Q: What does r2SCAN give for ZnCdSi2As4 (I-4, No. 82)?
A: The bulk modulus K is 72 GPa.

Q: What does r2SCAN give for Ir2Ba3O9 (R-3c, No. 167)?
A: The crystallographic density Dx is 7.65 g cm⁻³, the energy above the lowest-energy combination of other phases is -27 meV per atom and the E_coh per atom is 5.19 eV/atom.

Task: estimate the a hydrogen-like model (on r2SCAN+rVV10's band mass) result for substitutional Br on the Se site in magnesium indium selenide (MgIn2Se4) (R-3m, No. 166) (remark: a hydrogen-like estimate).
Answer: deepest defect transition level measured from the nearer of the VBM and CBM (HSE06) 0.02 eV and EC − ED for Br (HSE06) 0.02 eV

Task: estimate the r2SCAN result for RuZr2 (P4/mmm, No. 123).
Answer: magnetic moment 0.00 Bohr magnetons per atom

Task: estimate the a Pourbaix diagram (r2SCAN+rVV10, with tabulated energies of ions and oxides) result for Ga2BiP (I-42d) (pH: 7).
Answer: energy above the Pourbaix hull at pH = 7 and E = 1.23 V 5.31 eV/atom, fraction of non-O, non-H atoms dissolved or released as gas at pH 7 and 1.23 V 0.00 % and volume ratio of oxygen-containing solid products to the parent phase at pH 7 and 1.23 V 1.3

Q: What does r2SCAN give for an interstitial O atom in V3TaC (Pnma, No. 62)?
A: The single-atom oxygen binding energy in the host is 3.68 eV, the ΔV on adding one O atom is 5.2 Å3 and the difference in total cell magnetic moment (with minus without one interstitial O atom) is 0.00 μB.

Q: What does HSE06 give for Ca6GeO8 (Fm-3m, No. 225)?
A: The atomic volume is 13.8 Å3/atom.

Q: What does r2SCAN give for CdZrMg14 (P-6m2, No. 187)?
A: The contribution of {0001} to the surface area of the equilibrium crystal shape (ECS) is 22.5 %.

Q: What does r2SCAN give for the (201) surface plane of IrV6Si (Pm-3, No. 200)?
A: The work function is 4.51 eV.

Task: estimate the r2SCAN result for the (105) surface plane of AcSi2 (I41/amd, No. 141).
Answer: specific surface energy 0.73 J/m²

Task: estimate the r2SCAN+rVV10 result for Sc3S4 (I4/mmm).
Answer: atomic volume 19.5 Å3/atom

Task: estimate the HSE06 result for spinel Sc2ZnS4.
Answer: calculated energy gap 1.57 eV
In experiments on it, the band gap is 2.07 eV (powder, diffuse reflectance).